Formula  Symmetry  Case  Functional  Remark  Result  experiment
orthorhombic FeNi (001)  Pmma  17.2 Å film  PBEsol  -  surface energy 2.41 J/m2  -
orthorhombic Cu2Ni (100)  Immm  6.2 Å film  PBEsol  -  work function Φ 4.62 eV  -
1T-TiSe2  P-3m1  sheet, 3 layers  PBE  -  work function Φ 5.34 eV  -
iron ditelluride  -  (010)-oriented film, about 9 Å thick  PBE  -  net magnetic moment μ 0.31 μB/atom  -
SiGe  P1  neutral Ge-on-Si antisite (site 1 of 5), 30-atom cell, Si-rich  SevenNet-l3i5 (machine-learned potential)  -  ΔEf -0.05 eV  -
trigonal NaK2Cl3  P-3m1  substitutional cadmium impurity at the sodium site, 1 in 4  revPBE  doubtful: a missing or small moment may come from starting with too little spin, or none  total spin moment ms of the cell 0.000 μB; maximum local spin moment 0.000 μB  -
tetragonal SnGe3S8  I-42m  -  PBE+D3(BJ)  -  directionally averaged hole effective mass (harmonic mean) 1.534 mₑ; polycrystalline shear modulus in the Voigt-Reuss-Hill approximation 16.45 GPa; polycrystalline Young's modulus (Hill) 41.84 GPa; maximum zone-centre phonon frequency ω_max of the modelled cell 434.8 cm^-1; enthalpy of mixing ΔH_mix from the P42/nmc end members GeS2 and SnS2 5.136 meV atom⁻¹; Poisson's ratio from the Hill-averaged bulk and shear moduli 0.272  -
Cd6SeS5  P31m  -  PBEsol  -  mass density 5.009 g/cm³; mean distance to the closest neighbouring atom 2.530 Å; a 7.193 Å; cell length c 6.761 Å; mean bond length at the Se site for 4-fold coordination 2.625 Å; mean bond length at the S site for 4-fold coordination 2.525 Å  -
BaSrF4  R-3m  (11-20) surface, 4.3 Å film  HSE06@PBE  -  ionisation energy 8.68 eV  -
tetragonal Cu2AuAsS4  P-42m  -  PBE  -  a 5.502 Å; cell length c 5.334 Å  -
monoclinic SnAl4O8  C2/m  substitutional lead impurity at the aluminum site (6-fold site), 12.5% Pb  r²SCAN  doubtful  total spin moment ms of the cell 0.500 μB; maximum local spin moment 0.074 μB  -
rock-salt potassium fluoride  -  -  PBE+D3(BJ)  -  average volume per atom 19.1 Å^3/atom  volume = 19.11 Å³/atom (diffraction)
Zn5S4Se  R3m  -  Stillinger-Weber (force field)  -  elastic stiffness coefficient c44 25.24 GPa  -
SnSeS  P2/m  -  PET-OMAD-S+D3(BJ) (machine-learned potential)  doubtful: it relaxed to a cell whose proportions differ from the given one's by over 8%  maximum zone-centre phonon frequency ω_max of the modelled cell 304.4 cm^-1; enthalpy of mixing ΔH_mix from the P-3m1 end members SnS2 and SnSe2 9.208 meV atom⁻¹  -
NbWS2Se2  P3m1  neutral S vacancy (next to 3 W), 24-atom cell, from the pure elements  PBE+D3(BJ)  -  ΔEf 3.93 eV  -
trigonal AlGaNP (11-20)  P3m1  3.5 Å film  HSE06  -  ionisation energy 6.29 eV  -